Computed values

With DFT (PBEsol), we obtain for NTaV$_{2}$ (space group C2/m) (remark: without LO-TO splitting) a maximum zone-center phonon frequency (no LO-TO splitting) of 724 cm-1. With r2SCAN+D3(BJ), we obtain for Al2TeSe (space group P-6m2) an E$_{f}$ of -0.59 eV per atom. With r2SCAN-L, we obtain for CrPt (space group P4/mmm) (remark: not the ground state; doubtful) a magnetic moment of 0.58 μB per atom. Calculations on Bi$_{2}$S$_{2}$Te (space group C2/m) (+0.75% uniaxial strain along [100]) with r2SCAN+D3(BJ) (remark: without LO-TO splitting) yield a maximum zone-center phonon frequency (no LO-TO splitting) of 242 cm-1. With HSE06 hybrid DFT, we obtain for CsSrBr3 (space group Pnma) a calculated E$_{g}$^dir of 5.504 eV. With r2SCAN meta-GGA, we obtain for GaNaRh (space group P4/nmm) a volume of 20.6 Å^3/atom. With HSE06 hybrid DFT, we obtain for Mo$_{6}$Nb (space group R-3m) a calculated bandgap of 0.00 eV. With sX-LDA, we obtain for ordered Si$_{0.75}$Ge$_{0.25}$TeI (space group P1) a calculated E$_{g}$^dir of 1.048 eV. Calculations on MnNi$_{2}$Sc$_{2}$Sn (space group P-3m1) (on the lattice of Sc2MnRu2Sn) with r2SCAN meta-GGA yield a magnetic moment of 0.75 μB per atom. Calculations on GaTi$_{3}$Zn$_{2}$ (space group Cmmm) with DFT (PBEsol) yield a density of electronic states g(E) within roughly 0.2 eV on either side of the Fermi level of 0.923 states/eV per atom, a Voigt–Reuss–Hill shear modulus of 53.80 GPa, an E$_{Hill}$ of 141.3 GPa, a VRH Poisson's ratio of 0.313, a longitudinal wave speed c$_{L}$ in a polycrystal of 5.560 km/s and a polycrystalline transverse sound velocity of 2.902 km/s. Calculations on chalcopyrite AgAlS$_{2}$ (+1% uniaxial strain along [001]) with DFT (PBEsol) yield a volume of 20.7 Å^3/atom. Measurements on unstrained AgAlS2 (I-42d) find a volume of 20.80 Å³/atom (diffraction). With r2SCAN meta-GGA, we obtain for Ag$_{10}$AuPt (space group Fmmm) a density of electronic states g(E) within roughly 0.4 eV on either side of the Fermi level of 0.264 states/eV per atom, a maximum zone-centre vibrational frequency of the computational cell of 167.2 cm-1 and an energy of mixing ΔE$_{mix}$ (reference states: Ag$_{5}$Pt and Ag$_{5}$Au, both in space group Pmmm) of -3.158 meV per atom. Calculations on Ti4GePN2 (space group P-6m2) with HSE06 hybrid DFT yield a calculated bandgap of 0.00 eV. With DFT (PBEsol), we obtain for CSnSr (space group P4/nmm) a (ρλ)_ab of 30.07 10⁻¹⁶ Ω m², a ρλ figure of merit for c-axis transport of 31.73 10⁻¹⁶ Ω m², a VRH Poisson's ratio of 0.217, a longitudinal wave speed c$_{L}$ in a polycrystal of 4.352 km/s, a polycrystalline transverse sound velocity of 2.617 km/s and a θ$_{D}$ from elastic constants of 306.2 K. Calculations on Ta2NbMoC3 (space group R3m) with r2SCAN+D3(BJ)+SOC yield a volume of 11.9 Å^3/atom. Calculations on C$_{4}$TaV$_{3}$ (space group Pm-3m) with PET-OMAD-S (machine-learned potential) yield a volume of 9.4 Å^3/atom.